We ran r²SCAN on T2-MgAl<sub>2</sub>C<sub>2</sub> (P-3m1) and found that its V/N is 11.3 Å3/atom. As measured, it has a volume of 11.49 Å³/atom (298 K, diffraction).
We ran r2SCAN+rVV10 on orthorhombic SnSe (Cmc2<sub>1</sub>) and found that its V/N is 27.2 Å3/atom. Experimentally, SnSe (Fm-3m) has a volume of 27.27 Å³/atom (diffraction).
We ran PBE on cubic FePS (P2<sub>1</sub>3) and found that its V/N is 13.8 Å3/atom.
When triclinic ZnThWO<sub>6</sub> (P-1) is calculated with r²SCAN, the V/N is 13.6 Å3/atom.
We ran r²SCAN on orthorhombic TlCuS (Pnma) and found that its V/N is 23.9 Å3/atom.
When tetragonal MgPdCuAu (P4/nmm) is calculated with r²SCAN, the V/N is 15.0 Å3/atom.
We ran r²SCAN on beta-FeP<sub>4</sub> and found that its V/N is 14.5 Å3/atom. In the lab, it shows a volume of 14.55 Å³/atom (diffraction).
When cubic Fe<sub>8</sub>N<sub>7</sub> (F-43m) is calculated with r²SCAN, the V/N is 11.8 Å3/atom.
When orthorhombic Sr<sub>6</sub>NiZn<sub>3</sub> (Immm) is calculated with r²SCAN, the V/N is 33.6 Å3/atom.
When monoclinic LiSi<sub>2</sub>BO<sub>6</sub> (C2) is calculated with r²SCAN, the V/N is 10.6 Å3/atom. In experiments on LiSi2BO6 (P21), the volume is 11.12 Å³/atom (diffraction).
When orthorhombic CrCl<sub>2</sub> (Pnnm) is calculated with r2SCAN+U, the V/N is 23.5 Å3/atom. Experimentally, it has a volume of 23.00 Å³/atom (diffraction).
When orthorhombic KPt<sub>2</sub>B<sub>2</sub> (Fddd) is calculated with PBE, the V/N is 16.2 Å3/atom.
We ran HSE06 on Cu4SiAs3P5 (P-1) and found that its V/N is 17.6 Å3/atom.
When hexagonal Ra<sub>2</sub>SrMoO<sub>6</sub> (P6<sub>3</sub>mc) is calculated with r²SCAN, the V/N is 17.8 Å3/atom.
We ran r²SCAN on hexagonal Cs<sub>3</sub>FeS<sub>3</sub> (P6<sub>3</sub>/m) and found that its V/N is 42.0 Å3/atom.
We ran r2SCAN+rVV10 on monoclinic K<sub>2</sub>CuAuCl<sub>6</sub> (C2/m) and found that its V/N is 25.9 Å3/atom.
We ran r²SCAN on orthorhombic Ba<sub>2</sub>Sn (Pnma) and found that its V/N is 44.4 Å3/atom.
When orthorhombic CaFe<sub>2</sub>AsN (Cmcm) is calculated with PBEsol, the V/N is 12.9 Å3/atom.
We ran r2SCAN+U on tetragonal Rb<sub>2</sub>CrCl<sub>5</sub> (P4/mmm) and found that its V/N is 30.4 Å3/atom.
We ran HSE06 on Ag2SrSiSe4 (I-42m) and found that its V/N is 25.4 Å3/atom.
When monoclinic CoF<sub>3</sub> (C2) is calculated with r²SCAN, the V/N is 13.5 Å3/atom. Experimentally, CoF3 (R-3c) has a volume of 12.09 Å³/atom (diffraction).
When monoclinic CuMg<sub>2</sub>NiO<sub>4</sub> (P2/m) is calculated with r2SCAN+U, the V/N is 9.4 Å3/atom.
We ran PBE on orthorhombic SmSI (Pca2<sub>1</sub>) and found that its V/N is 30.2 Å3/atom. Experiment gives SmSI (R-3m) a volume of 32.42 Å³/atom (diffraction).
We ran r²SCAN on hexagonal Co<sub>6</sub>NiPt (P-6m2) and found that its V/N is 11.4 Å3/atom.
We ran r²SCAN on orthorhombic Ca<sub>6</sub>CuGe (Pmc2<sub>1</sub>) and found that its V/N is 32.6 Å3/atom.
We ran r²SCAN on tetragonal K<sub>2</sub>SnTe<sub>5</sub> (I4/mcm) and found that its V/N is 41.7 Å3/atom.
We ran PBEsol on calcite-type LuBO<sub>3</sub> and found that its V/N is 11.2 Å3/atom. Measurements on LuBO3 (R-3c) find a volume of 11.31 Å³/atom (diffraction).
We ran r²SCAN on ZnBe4Se5 (I-4) and found that its V/N is 18.2 Å3/atom.
We ran r2SCAN+rVV10 on CuTa2S4 (P3m1) and found that its V/N is 17.6 Å3/atom.
We ran r2SCAN+rVV10 on Ni5Zr3Te6 (Cm) and found that its V/N is 22.5 Å3/atom.
We ran HSE06 on monoclinic KNaS<sub>2</sub>O<sub>7</sub> (C2) and found that its V/N is 17.3 Å3/atom. As measured, KNaS2O7 (P-1) has a volume of 14.00 Å³/atom (diffraction).
When orthorhombic Li<sub>2</sub>MnSe<sub>2</sub> (Ibam) is calculated with r2SCAN+rVV10, the V/N is 19.5 Å3/atom.